Simulation summary

rhombohedral CuSbF4 (R-3m) / HSE03 / computed smallest direct gap 2.496 eV
rhombohedral ordered In0.5Al1.5O3 (R3) / SevenNet-0 (machine-learned potential) / shear modulus (Hill average) 96.47 GPa / Young's modulus (Hill average) 248.3 GPa / elastic constant C11 362.8 GPa / elastic constant C12 152.4 GPa / elastic constant C13 104.9 GPa / elastic constant C33 313.3 GPa
LiF (Fm-3m), +0.5% uniaxial strain along [001] / DFT-PBE / density 2.570 g/cm³ / mean distance to the nearest neighbour 2.027 Å / shortest distance from Li to its first shell of neighbours 2.027 Å / longest distance from Li to its first shell of neighbours 2.040 Å / mean transverse strain -0.142 %; vs experiment: unstrained LiF (Fm-3m): density = 2.6 g/cm³ (single crystal, 293 K)
cubic Co7Ta4P6 (Im-3m) / DFT-PBE / formation energy -0.54 eV/atom
LiScAs2O7 (C2) / GW (G0W0@PBEsol) / computed band gap 5.88 eV
VWCN (P3m1) / DFT-PBEsol (remark: without LO-TO splitting) / highest zone-center phonon frequency 730 cm-1
Hf4NbC5 (R-3m) / SevenNet-0 (machine-learned potential) / formation energy -0.92 eV/atom
KScIrO4 (I4mm) / DFT-PBE / density of states within about 0.2 eV of the Fermi level 0.645 states/eV per atom
cubic InAgAuPd (F-43m), (111) plane strained biaxially by +0.75% / DFT (LDA) / volume 16.7 Å³/atom
Ca2ZrTiO6 (P4mm) / DFT-PBEsol / formation energy -3.25 eV/atom
CoNi (Fd-3m) / DFT (LDA) / density of states within about 0.4 eV of the Fermi level 1.250 states/eV per atom / spin polarisation near the Fermi level -57.42 % / largest spin moment on one atom 1.589 μB; vs experiment: CoNi (alloy, Fm-3m): ordered moment = 1.8 μB (for Co, neutron diffuse scattering)
cubic Al2Mo (Fm-3m) / DFT-r2SCAN (remark: doubtful) / lowest optical phonon at the zone centre (negative if imaginary) 273.8 cm⁻¹
A7 elemental antimony, (10-10) plane strained biaxially by -1.5% / DFT-PBE (remark: doubtful: the k-mesh, or the interpolation on it, may be too coarse) / density of states within about 0.2 eV of the Fermi level 0.087 states/eV per atom
NbAg (P4/mmm), on the lattice of NbRu / WC (remark: doubtful) / mean Fermi velocity 3.740 10⁵ m/s
rhombohedral InB3N2As2 (R3m), at 12 gigapascals / DFT-PBEsol / lattice constant a 3.174 Å / lattice constant c 31.42 Å / density 5.907 g/cm³ / mean distance to the nearest neighbour 1.739 Å / shortest distance from As to its first shell of neighbours 1.966 Å / longest distance from As to its first shell of neighbours 2.007 Å
monoclinic ordered Hf0.5Zr0.5Se2 (P2_1/m) / SevenNet-l3i5 (machine-learned potential) / formation energy -1.26 eV/atom